DFT results

HSE06 hybrid DFT run on Ba₄AsBiO (space group I4mm) finished: density = 5.662 g/cm³, mean NN distance = 2.931 Å, length of lattice vector a = 5.189 Å, cell parameter along the c axis = 18.50 Å, avg. NN distance (Ba) = 2.768 Å
r2SCAN meta-GGA run on TaNb₂N₃ (space group P4/mmm) finished: density = 8.898 g/cm³, mean NN distance = 2.098 Å, average distance between Nb and its 4 nearest neighbours = 2.132 Å, average distance between Ta and its 4 nearest neighbours = 2.098 Å
r2SCAN meta-GGA run on baddeleyite-type TaNO finished: density = 10.95 g/cm³, length of lattice vector a = 4.972 Å, unit-cell parameter b = 5.035 Å, cell parameter along the c axis = 5.186 Å, cell angle beta (conventional cell) = 99.64 deg, Ta-site bond length averaged over the 7 nearest neighbours = 2.092 Å; vs observed: a = 4.967, b = 5.035, c = 5.183 Å (baddeleyite (monoclinic), 300 K, powder XRD, on the paper's own axes)
r2SCAN meta-GGA run on LaAuSb (space group P6₃mc) finished: density = 9.260 g/cm³, mean NN distance = 2.871 Å, length of lattice vector a = 4.574 Å, cell parameter along the c axis = 9.059 Å, Au-site bond length averaged over the 3 nearest neighbours = 2.717 Å
DFT (PBEsol) run on AgSn (space group Cmcm) finished: density = 8.783 g/cm³, mean NN distance = 2.845 Å, length of lattice vector a = 3.661 Å, unit-cell parameter b = 10.51 Å, cell parameter along the c axis = 4.453 Å, Sn-site bond length averaged over the 13 nearest neighbours = 3.274 Å
r2SCAN meta-GGA run on Sr₂AlAu (space group Amm2) finished: density = 5.219 g/cm³, mean NN distance = 2.922 Å, length of lattice vector a = 4.579 Å, unit-cell parameter b = 4.991 Å, cell parameter along the c axis = 11.11 Å, Al-site bond length averaged over the 2 nearest neighbours = 2.538 Å
r2SCAN meta-GGA run on CdBe₃S₃Se (space group Pmm2) finished: density = 3.735 g/cm³, mean NN distance = 2.198 Å, length of lattice vector a = 3.618 Å, unit-cell parameter b = 3.618 Å, cell parameter along the c axis = 10.69 Å, Be-site bond length averaged over the 4 nearest neighbours = 2.174 Å
r2SCAN meta-GGA run on Zr₃Ir₂NiZnAl₂ (space group Amm2) finished: density = 9.236 g/cm³, mean NN distance = 2.610 Å, length of lattice vector a = 3.435 Å, unit-cell parameter b = 12.25 Å, cell parameter along the c axis = 7.144 Å, Zr-site bond length averaged over the 13 nearest neighbours = 2.999 Å
HSE06 hybrid DFT run on Cs₂NaAsCl₆ (space group Fm3̄m) finished: density = 3.202 g/cm³, mean NN distance = 2.781 Å, length of lattice vector a = 10.61 Å, average distance between Cl and its 2 nearest neighbours = 2.653 Å
r2SCAN meta-GGA run on TaV₂Mo₅ (space group I4/mmm) finished: density = 10.35 g/cm³, mean NN distance = 2.708 Å, length of lattice vector a = 6.249 Å, cell parameter along the c axis = 6.264 Å, V-site bond length averaged over the 8 nearest neighbours = 2.708 Å
r2SCAN meta-GGA run on YbAgRuSi₂ (space group F222) (remark: doubtful) finished: density = 8.516 g/cm³, mean NN distance = 2.560 Å
r2SCAN meta-GGA run on YAgSeS (space group P3m1), (2,2) superlattice finished: density = 5.144 g/cm³, mean NN distance = 2.624 Å, length of lattice vector a = 4.110 Å, cell parameter along the c axis = 13.59 Å, average distance between S and its 4 nearest neighbours = 2.672 Å, average distance between Se and its 4 nearest neighbours = 2.760 Å